DFT results

formula & symmetry & system & theory & remark & result & experiment \\
\hline
HfRh$_{6}$Ga & P4/mmm, No. 123 & - & WC & - & density of states N(E) averaged over approximately E$_{F}$ ± 0.2 eV 0.846 states/eV per atom & - \\
GdNi$_{5}$ & P6/mmm, No. 191 & - & r2SCAN & - & density of states N(E) averaged over approximately E$_{F}$ ± 0.2 eV 0.742 states/eV per atom; spin polarisation of the electronic states near the Fermi level -46.77 %; largest single-site spin moment (m$_{max}$) 6.744 μ_B & - \\
Hf$_{3}$S$_{5}$Te & P3m1, No. 156 & - & vdW-DF-cx & - & density of states N(E) averaged over approximately E$_{F}$ ± 0.2 eV 0.200 states/eV per atom & - \\
GaCoF$_{6}$ & R$\bar{3}$, No. 148 & - & MS0 & - & density of states N(E) averaged over approximately E$_{F}$ ± 0.2 eV 0.618 states/eV per atom; spin polarisation of the electronic states near the Fermi level -99.98 %; largest single-site spin moment (m$_{max}$) 3.238 μ_B & - \\
Mo$_{2}$GaC MAX phase & - & - & TM & - & density of states N(E) averaged over approximately E$_{F}$ ± 0.2 eV 0.567 states/eV per atom & - \\
TiW$_{2}$Re$_{4}$ & I4mm, No. 107 & - & PBEsol & - & density of states N(E) averaged over approximately E$_{F}$ ± 0.2 eV 0.803 states/eV per atom & - \\
Fe2IrRh3Pt3 & Cm & +0.5% biaxial strain in the (010) plane & PBEsol & not the ground state & density of states N(E) averaged over approximately E$_{F}$ ± 0.2 eV 1.233 states/eV per atom; spin polarisation of the electronic states near the Fermi level 5.23 %; largest single-site spin moment (m$_{max}$) 2.905 μ_B; total energy per atom referenced to zero strain 0.797 meV per atom; avg. in-plane stress (+ = tension) 1.705 GPa & - \\
antiperovskite Co$_{4}$N & - & uniaxial [001] strain of +2%, laterally clamped & MS-PBEl & - & density of states N(E) averaged over approximately E$_{F}$ ± 0.2 eV 0.934 states/eV per atom; spin polarisation of the electronic states near the Fermi level -75.75 %; largest single-site spin moment (m$_{max}$) 2.045 μ_B & Co4N (Pm-3m): ordered moment = 1.48 μB (film, for Co, 300 K, XMCD) \\
LuHgSn$_{2}$ & P4/nmm, No. 129 & - & HSE06 & - & density of states N(E) averaged over approximately E$_{F}$ ± 0.2 eV 0.414 states/eV per atom & - \\
CaPdCuGa$_{2}$ & I$\bar{4}$m2, No. 119 & - & vdW-DF-C09 & - & density of states N(E) averaged over approximately E$_{F}$ ± 0.2 eV 0.441 states/eV per atom & - \\
Pd$_{4}$Ag$_{3}$Al & I4/mmm, No. 139 & constrained to the Pd$_{4}$Zn$_{3}$Al lattice & PBEsol & - & density of states N(E) averaged over approximately E$_{F}$ ± 0.2 eV 0.235 states/eV per atom & - \\
VCo & P4/nmm, No. 129 & - & r2SCAN-L & - & density of states N(E) averaged over approximately E$_{F}$ ± 0.2 eV 0.981 states/eV per atom; average band velocity magnitude at E$_{F}$ 2.312 10⁵ m/s; spin polarisation of the electronic states near the Fermi level -27.47 %; largest single-site spin moment (m$_{max}$) 1.205 μ_B & - \\